Calculated properties

TiNbB4 in P6/mmm was studied in PBEsol, where its bulk modulus equals 285 GPa.
Within HSE06, Si3O6Se in #8 is found to have a computed E_gap of 2.05 eV.
PtGa2V2Te7 in P63/mmc was studied in r²SCAN+D4, where its largest local moment equals 2.45 Bohr magnetons, its magnetisation μ0M equals 0.00 T and its min(E_non-FM) − EFM equals -79 meV per magnetic atom.
Within r²SCAN+rVV10, LaCuTeSe in #14 is found to have a bulk modulus of 62 GPa.
ScInSe2 in #166 was studied in Meep, on r²SCAN+rVV10 with the gap of HSE06, where its extinction ratio of the wire-grid polariser at a wavelength of 365 nm equals 34.4 dB and its optical transmission through the wire-grid polarizer (WGP) at 365 nm equals 57 %.
Within r2SCAN, Y4CON2 in R-3m is found to have a net magnetization of 0.00 μB/atom.
When MgF2 (P42/mnm) is measured, the volume is 10.87 Å³/atom (diffraction). MgF2 in Pbcn was studied in HSE06, where its volume per atom equals 10.8 Å³ per atom.
Y2ZrS5 in #62 was studied in r²SCAN+rVV10, where its calculated density equals 4.41 g/cm3, its decomposition energy ΔEd (compound minus competing phases) equals -28 meV atom⁻¹ and its E_coh per atom equals 5.97 eV atom⁻¹.
Within r²SCAN+rVV10, the (10-11) surface of Pb4Bi3 in P63/m is found to have a surface energy per unit area of 0.49 J/m².
Within r2SCAN, CdGa2SiN4 in R-3 is found to have a calculated density of 4.06 g/cm3 and an E_coh per atom of 4.22 eV atom⁻¹.
Within r2SCAN, GdScWO6 in #33 is found to have a volume per atom of 12.3 Å³ per atom.
MgCd2Sb6 in #22 (temperature: 300) was studied in Boltzmann equation in r²SCAN+rVV10, where its directionally averaged lattice thermal conductivity κL at 300 K from the r2SCAN phonon BTE equals 1.55 W/(m·K), its smallest principal value of the lattice thermal conductivity tensor at 300 K from the Boltzmann transport equation with r²SCAN equals 1.24 W/(m·K), its r2SCAN Boltzmann-transport lattice thermal conductivity anisotropy (highest/lowest direction) at 300 K equals 1.59 and its mean relative spectral width of the phonon modes at 300 K from Boltzmann transport theory at the r²SCAN level equals 2.11 %.